Calculated properties

At the optB86b-vdW level, hexagonal scandium monotelluride (P63/mmc) (under biaxial strain of +1.6% in the (0001) plane) shows a mean atomic volume of 25.3 A^3/atom. In experiments on unstrained ScTe (P63/mmc), the volume is 24.71 Å³/atom (293 K, diffraction). At the PBEsol+DMFT level, cubic Ti3Rh (Pm-3m) shows a largest lasting magnetic moment of any d shell in the paramagnetic regime of 0.287 Bohr magnetons, a largest instantaneous d-electron local moment of 1.657 Bohr magnetons and a ratio of the quasiparticle effective mass to the band mass of 1.265. According to r2SCAN meta-GGA, rhombohedral Mg2Hg2Se3Te (R3m) (under biaxial strain of +2% in the (11-20) plane) has a lowest optical phonon frequency at Γ (imaginary shown as negative) of 19.30 cm-1. At the HSE06 hybrid DFT level, monoclinic Na2AcYS4 (P2/m) shows a theoretical energy band gap of 3.43 eV. At the HISS+SOC level, cubic AgSnSb (F-43m) (uniaxially strained by +2.25% along [001]) shows a theoretical energy band gap of 0.00 eV. At the DFT-LDA level, tetragonal BaMgO2 (P4/nmm) (at 16 GPa) shows a theoretical minimum direct band gap of 2.855 eV. According to HSE06 hybrid DFT, monoclinic Cs5F4I (C2/m) has an E_form of -2.47 eV atom⁻¹. At the GGA-PBEsol level, tetragonal YTiSb (P4/nmm) shows a lowest optical phonon frequency at Γ (imaginary shown as negative) of 90.03 cm-1, an e-ph resistivity at room temperature (I ∥ ab) of 32.72 μΩ-cm, a c-axis resistivity due to electron-phonon scattering at room temperature of 128.4 μΩ-cm, a λ of 0.302 and an electron mean free path (EMFP) at room temperature of 4.013 nm. At the PET-OMat-S (machine-learned potential) level, tetragonal TiCrRu6 (P4/mmm) shows an E_form of -0.04 eV atom⁻¹. At the optPBE-vdW level, MnMoN2 (P63/mmc) (remark: not the ground state) shows a net magnetization of 1.23 μB/atom. According to HSE06 hybrid DFT, tetragonal CaPtSn (P4/nmm) has a theoretical energy band gap of 0.00 eV. At the HSE06+D3(BJ) level, monoclinic Hg2Te2Se3S (Cm) (under biaxial strain of +1.5% in the (001) plane) (remark: without LO-TO splitting) shows an ω_max(Γ) of 318 cm-1.